Compound & Space group & Case & lab value & Functional & Remark & Magnetization M [Bohr magnetons per atom] \\
\hline
RbTbS$_{2}$ & R$\bar{3}$m & - & - & HISS & - & 1.50 \\
IrCo(10$\bar{1}$0) & P$\bar{3}$m1 & 4.6 Å film & - & HSE06 hybrid DFT & - & 1.25 \\
Mn$_{3}$Sb$_{2}$(10$\bar{1}$1) & R$\bar{3}$m & 4.5 Å film & - & vdW-DF-cx+SOC & doubtful & 0.17 \\
TiIr$_{2}$RhAl$_{4}$(11$\bar{2}$0) & R$\bar{3}$m & 6.4 Å film & - & r2SCAN meta-GGA & not the ground state & 0.12 \\
VPt$_{3}$(0001) & P6$_{3}$/mmc & 6.7 Å film & - & AM05 & - & 0.13 \\
AgFeAsO$_{4}$ & I$\bar{4}$ & - & - & DFT-LDA & - & 0.57 \\
In$_{2}$MnTeO$_{8}$ & Cmmm & - & - & r2SCAN meta-GGA & - & 0.25 \\
MnGeTe$_{3}$ & R$\bar{3}$ & - & - & HSE06 hybrid DFT & - & 0.80 \\
Mg$_{2}$VI$_{6}$ & P$\bar{3}$1m & nanosheet, 2 layers & - & DFT-LDA & - & 0.33 \\
Mn$_{3}$FeB$_{2}$C$_{2}$ & Pm & - & - & DFT-LDA & - & 0.76 \\
K$_{2}$NiO$_{2}$ & I4/mmm & - & - & r2SCAN+rVV10 & - & 0.40 \\
Sc3HfCu2 & P4mm & (110) surface, 9.0 Å film & - & DFT (PBEsol) & - & 0.00 \\
Mo$_{4}$AlS$_{8}$(001) & I$\bar{4}$m2 & 9.7 Å film & - & r2SCAN+D3(BJ) & - & 0.07 \\
Y4Ru2Ag & - & (0001) film, about 8 Å thick (on the ordered crystal's own axes), with Gd for the outermost Y & - & DFT (PBEsol) & - & 2.02 \\
L10 NiFe & - & - & Fe0.5Ni0.5 (alloy, Fm-3m): saturation moment per atom 1.65 μB (magnetisation) & mBEEF & - & 1.73 \\
CoPtCu & I4mm & (100) surface, 10.6 Å film & - & HSE06 hybrid DFT & - & 0.85 \\
AgMnO2 & C2/m & - & - & DFT (PBEsol) & not the ground state & 0.99 \\
Mg$_{2}$Sc$_{2}$Co & I4/mmm & - & - & DFT (PBEsol) & - & 0.11 \\
Ba$_{2}$EuCu$_{6}$Al$_{3}$ & C2/m & - & - & DFT (PBEsol) & - & 0.59 \\
Ta$_{3}$Ti$_{3}$WCo$_{5}$ & Imm2 & - & - & r2SCAN meta-GGA & - & 0.49 \\
Co$_{3}$In$_{2}$O$_{8}$(110) & C2/m & 4.9 Å film & - & HISS & - & 0.38 \\
Ti$_{6}$Co$_{5}$Ir & Immm & - & - & DFT (PBEsol) & - & 0.40 \\
Mg$_{2}$MnI$_{6}$ & P$\bar{3}$1m & nanosheet, 2 layers & - & DFT-LDA & - & 0.56 \\
titanous chloride & - & nanosheet & - & HSEsol & - & 0.25 \\